{"compound": "Al2PSb", "space_group": "R3m", "system": "-4.5% (10-10) biaxial strain", "method": "r2SCAN meta-GGA", "remark": "without LO-TO splitting", "top optical phonon [cm-1]": 460}
{"compound": "TiNb2Mo5", "space_group": "I4/mmm", "method": "DFT (PBEsol)", "remark": "without LO-TO splitting", "top optical phonon [cm-1]": 288}
{"compound": "NbCuZn", "space_group": "P-6m2", "method": "PET-MAD-S 1.6 (machine-learned potential)", "remark": "without LO-TO splitting", "top optical phonon [cm-1]": 239}
{"compound": "Na3LuI6", "space_group": "R3", "method": "DFT (PBEsol)", "remark": "without LO-TO splitting", "top optical phonon [cm-1]": 150}
{"compound": "SiGeO4", "space_group": "P1", "method": "r2SCAN meta-GGA", "remark": "without LO-TO splitting", "top optical phonon [cm-1]": 1117}
{"compound": "Ti2Rh", "space_group": "I4/mmm", "system": "+0.5% biaxial strain in the (100) plane", "method": "HSE06 hybrid DFT", "remark": "without LO-TO splitting", "top optical phonon [cm-1]": 367}
{"compound": "Hg7S2Se2Te3", "space_group": "R3m", "method": "PET-OMat-S+D3(BJ) (machine-learned potential)", "remark": "without LO-TO splitting", "top optical phonon [cm-1]": 239}
{"compound": "moissanite-6H (silicon carbide)", "system": "+1.6% (0001) biaxial strain", "method": "r2SCAN meta-GGA", "remark": "without LO-TO splitting", "top optical phonon [cm-1]": 939, "experiment": "unstrained SiC (3-layer polytype, F-43m): highest zone-centre phonon 795 cm⁻¹ (Raman)"}
{"compound": "MgCd2WO6", "space_group": "R3", "system": "[0001]–[11-20] shear strain: +4.5%", "method": "DFT (PBEsol)", "remark": "without LO-TO splitting", "top optical phonon [cm-1]": 801}
{"compound": "GeSi4", "space_group": "I-4m2", "system": "at 1.5 gigapascals", "method": "DFT (PBEsol)", "remark": "without LO-TO splitting", "top optical phonon [cm-1]": 502}
{"compound": "Sc2GeS4", "space_group": "R-3m", "system": "cell parameters taken from Sc2GeSe4", "method": "r2SCAN+D3(BJ)", "remark": "without LO-TO splitting", "top optical phonon [cm-1]": 346}
{"compound": "Hg3SSe2", "space_group": "I-4m2", "system": "on the lattice of Cd3SSe2", "method": "PET-OMat-S (machine-learned potential)", "remark": "without LO-TO splitting", "top optical phonon [cm-1]": 222}
{"compound": "WMnNiAl", "space_group": "F-43m", "system": "[001]–[110] shear strain: +3%", "method": "HSE06 hybrid DFT", "remark": "without LO-TO splitting", "top optical phonon [cm-1]": 352}
{"compound": "K6Hg3O", "space_group": "C2/m", "method": "SevenNet-l3i5 (machine-learned potential)", "remark": "without LO-TO splitting", "top optical phonon [cm-1]": 261}
{"compound": "Cu2CdSnS2Se2", "space_group": "C2", "system": "+1.5% (001) biaxial strain", "method": "DFT (PBEsol)", "remark": "without LO-TO splitting", "top optical phonon [cm-1]": 309}
{"compound": "ScIr2Pb", "space_group": "Fm-3m", "method": "HSE06 hybrid DFT", "remark": "without LO-TO splitting", "top optical phonon [cm-1]": 234}
{"compound": "Hf4CN3", "space_group": "Cmmm", "method": "r2SCAN meta-GGA", "remark": "without LO-TO splitting", "top optical phonon [cm-1]": 644}
{"compound": "Ta2V2GeSi", "space_group": "P4mm", "method": "SevenNet-0 (machine-learned potential)", "remark": "without LO-TO splitting", "top optical phonon [cm-1]": 383}
{"compound": "TlTeH", "space_group": "P-1", "system": "+1.6% biaxial strain in the (100) plane, other dimensions held", "method": "rVV10", "remark": "without LO-TO splitting", "top optical phonon [cm-1]": 4210}
{"compound": "lonsdaleite germanium", "system": "+2% [1-100] uniaxial strain, lateral dimensions fixed", "method": "MACE-MPA-0 (machine-learned potential)", "remark": "without LO-TO splitting", "top optical phonon [cm-1]": 268, "experiment": "unstrained Ge (4-layer polytype, P63/mmc): highest zone-centre phonon 299 cm⁻¹ (powder, Raman)"}
{"compound": "Ca2ZnTe3", "space_group": "P-3m1", "method": "DFT-LDA", "remark": "without LO-TO splitting", "top optical phonon [cm-1]": 236}
{"compound": "MgSnZn2Te4", "space_group": "I-4", "system": "cell parameters taken from CdSnZn2Te4", "method": "r2SCAN meta-GGA", "remark": "without LO-TO splitting", "top optical phonon [cm-1]": 226}
{"compound": "LaPt4Zn", "space_group": "P-6m2", "method": "PET-MAD-S 1.6 (machine-learned potential)", "remark": "without LO-TO splitting", "top optical phonon [cm-1]": 221}
{"compound": "PdInSn", "space_group": "F-43m", "method": "r2SCAN meta-GGA", "remark": "without LO-TO splitting", "top optical phonon [cm-1]": 146}
{"compound": "Pb4SSe2Te", "space_group": "R3m", "method": "GFN1-xTB (tight binding)", "remark": "without LO-TO splitting", "top optical phonon [cm-1]": 268}
{"compound": "BaLaTe2", "space_group": "R-3m", "system": "+2% (0001) biaxial strain", "method": "DFT (PBEsol)", "remark": "without LO-TO splitting", "top optical phonon [cm-1]": 134}
{"compound": "In3Al2PSb4", "space_group": "R3m", "system": "+2% (0001) biaxial strain", "method": "PET-OMat-S (machine-learned potential)", "remark": "without LO-TO splitting", "top optical phonon [cm-1]": 399}
{"compound": "GaAlNP", "space_group": "R3m", "system": "+0.5% (0001) biaxial strain", "method": "DFT (PBEsol)", "remark": "without LO-TO splitting", "top optical phonon [cm-1]": 666}
{"compound": "InSbS3", "space_group": "C2/m", "system": "+1% biaxial strain in the (100) plane, other dimensions held", "method": "r2SCAN+D3(BJ)", "remark": "without LO-TO splitting", "top optical phonon [cm-1]": 316}
{"compound": "InAl3B2Sb6", "space_group": "P3m1", "method": "DFT (PBEsol)", "remark": "without LO-TO splitting", "top optical phonon [cm-1]": 538}
{"compound": "TiSi2C3", "space_group": "Pmm2", "method": "PET-OMAD-S (machine-learned potential)", "remark": "without LO-TO splitting", "top optical phonon [cm-1]": 815}
{"compound": "CaNi2Si", "space_group": "Pmmn", "method": "r2SCAN meta-GGA", "remark": "without LO-TO splitting", "top optical phonon [cm-1]": 415}